Within GGA-PBEsol, AlAg5 (P4/mmm) (at p = 6 GPa) is found to have a lowest Γ-point phonon frequency excluding acoustic modes (imaginary reported as negative) of 65.56 cm⁻¹.
defect chalcopyrite In2CdTe4 was studied in PET-OMat-S (machine-learned potential), where its mean atomic volume equals 37 A^3/atom. When it is measured, the volume is 34.10 Å³/atom (diffraction).
Within r²SCAN, Ru4VTi3 (Im-3m) is found to have a VRH shear modulus G of 113.8 GPa, a polycrystalline Young's modulus (Hill) of 294.9 GPa, a maximum zone-centre phonon frequency ω_max of the modelled cell of 306.2 cm⁻¹, an enthalpy of mixing ΔH_mix from the Pm-3m end members VRu and TiRu of 5.201 meV atom⁻¹, a Poisson's ratio from the Hill-averaged bulk and shear moduli of 0.295 and a vL (polycrystal) of 6.685 km s⁻¹.
Within GGA-PBEsol, Zn5S2Se2Te (I-4m2) is found to have a lowest Γ-point phonon frequency excluding acoustic modes (imaginary reported as negative) of 47.01 cm⁻¹.
post-perovskite SnCaO3 was studied in PET-OMat-S (machine-learned potential), where its total energy with respect to the R-3 structure equals 41.28 meV atom⁻¹.
CuPdTiY (F-43m) was studied in optB88-vdW, where its heat of formation equals -0.3 eV per atom.
Al2Cd2O5 (Ima2) was studied in r²SCAN (remark: doubtful), where its directionally averaged hole effective mass (harmonic mean) equals 2.135 m_0.
Within GGA-PBEsol, BeRbK3As2 (R3m) is found to have a lowest Γ-point phonon frequency excluding acoustic modes (imaginary reported as negative) of 39.81 cm⁻¹.
Within PET-MAD-S 1.6 (machine-learned potential), AgAuSc (I4mm) (ε_[110] = +2%, uniaxial) is found to have a strain energy Es of 3.691 meV atom⁻¹ and a uniaxial stress (+ tensile, − compressive) of 3.134 GPa.
Na2KP (Fm-3m) was studied in GGA-PBEsol, where its compression modulus equals 25 GPa.
Ag2Na4Rb2S3O (Pm) was studied in GGA-PBEsol (remark: doubtful: it relaxed to a cell whose proportions differ from the given one's by over 8%), where its compression modulus equals 17 GPa.
TaIrGe (P-6m2) was studied in optB88-vdW, where its mean atomic volume equals 16 A^3/atom.
Within MACE-MPA-0 (machine-learned potential), InAgSe2O8 (C2/m) is found to have a compression modulus of 36 GPa.
Within HSE, YSc5AlN7 (R3m) (-3% uniaxial strain along [1-100]) is found to have a calculated bandgap of 0.9 eV.
NbSc2B6 (P6/mmm) was studied in r²SCAN, where its e-ph resistivity at 300 K (I ∥ ab) equals 8.348 uOhm cm, its phonon-limited resistivity along the c axis at 300 K equals 9.787 uOhm cm, its λep equals 0.247 and its electronic mean free path ℓ at 300 K equals 18.39 nm.
Within DD-r²SCANH, zincblende MgSe (+1.5% (111) biaxial strain) is found to have a calculated lowest direct bandgap of 4.266 eV. Experiment gives unstrained MgSe (zinc blende, F-43m) a band gap of 4.05 eV (300 K).
NiCo2ScC (P4/mmm) was studied in MS-PBEl, where its N(E) within ~0.4 eV of EF equals 0.647 states/eV per atom.
Within PET-OMAD-S+D3(BJ) (machine-learned potential), Cu3NbSe3Te (R3m) is found to have a lowest Γ-point phonon frequency excluding acoustic modes (imaginary reported as negative) of 61.88 cm⁻¹, a direction-averaged lattice contribution to the thermal conductivity at 300 K of 4.981 W m⁻¹ K⁻¹, a lattice thermal conductivity perpendicular to the c axis at 300 K of 4.956 W m⁻¹ K⁻¹, a κph ∥ c at 300 K of 5.030 W m⁻¹ K⁻¹ and an isotropic average of the lattice thermal conductivity tensor at 300 K in the absence of isotopic disorder of 5.056 W m⁻¹ K⁻¹.
GeSiO4 (Cmmm) was studied in PBEsol0, where its calculated lowest direct bandgap equals 5.951 eV.
Within GGA-PBEsol, Ta2LiNaS4 (P-3m1) (-1.5% biaxial strain parallel to (0001), zero out-of-plane strain) is found to have a calculated lowest direct bandgap of 1.579 eV.
Ge2STe3 (Cm) (+1.6% biaxial strain in the (001) plane, other dimensions held) was studied in rVV10 (remark: doubtful: a control may not isolate what it is meant to, or may not be quite as described), where its lowest Γ-point phonon frequency excluding acoustic modes (imaginary reported as negative) equals 46.36 cm⁻¹.
Within AM05, LiSb3O4Cl2 (Amm2) (+2% (100) biaxial strain) is found to have a strain energy Es of 4.181 meV atom⁻¹ and a mean biaxial stress (tension positive) of 2.119 GPa.
Within GGA-PBEsol, Zn2AgCa2 (Immm) is found to have a mean atomic volume of 22 A^3/atom.
PtVS3Te (P3m1) was studied in r²SCAN+rVV10 (remark: without LO-TO splitting), where its ω_max(Γ) equals 345 cm⁻¹.
CdI2-type HfSe2 (ε_[11-20] = -0.8%, uniaxial) was studied in r²SCAN+D3(BJ), where its average transverse strain equals 0.148 %.
H6O2ICl (R3m) (-3% biaxial strain parallel to (0001), zero out-of-plane strain) was studied in rVV10, where its lowest Γ-point phonon frequency excluding acoustic modes (imaginary reported as negative) equals 85.79 cm⁻¹.
Within HSE06+BSE, VLaO4 (I41/a) (initialized in the C2/c phase) (remark: doubtful) is found to have a ground-state direct-exciton binding energy of 1.233 eV, a lowest bright exciton energy of 3.840 eV and an index of refraction n at a wavelength of 589 nm accounting for electron-hole attraction of 2.260.
Within GGA-PBEsol, defect chalcopyrite Al2ZnSe4 is found to have a mean atomic volume of 24 A^3/atom. When Al2ZnSe4 (I-4) is measured, the volume is 23.58 Å³/atom (diffraction).
Within DFT-LDA, AlInS2 (I212121) is found to have a calculated bandgap of 0.0 eV.
Within r²SCAN, GeSiC2 (R3m) (at p = 5 GPa) is found to have a volume strain εV of -2.518 %.
Within HSEsol+SOC, Ba2NF (R-3m) (+2.4% biaxial strain in the (0001) plane, other dimensions held) is found to have a calculated bandgap of 1.9 eV.
Within PET-MAD-S 1.6 (machine-learned potential), GaIn2Zr (I4/mmm) (at p = 1.5 GPa) is found to have a mean atomic volume of 20 A^3/atom.